When N-site F (FN) in Ti2NBr in P-6m2 (under -1% of biaxial strain in the (0001) plane (on the ordered crystal's own axes), 1 in 9) is calculated with GGA-PBEsol, the substitution energy is 0.01 eV. We ran GGA-PBE on a (010)-oriented Bi4PO4Cl surface in C2/m (5.8 Å film) and found that its mean distance to the nearest neighbour is 2.320 Å, its distance between the film's outermost nuclei is 4.117 Å and its shortest distance between two atoms is 2.132 Å. We ran DFT-LDA on Ge in Ia-3 and found that its volume is 20.9 Å³ per atom. In the lab, Ge (Fd-3m) shows a volume of 22.64 Å³/atom (298 K, diffraction). We ran PBE+D3(BJ) on a (11-20)-oriented ZnSnN2 surface in R3m (6.8 Å film) and found that its electron affinity is 4.95 eV.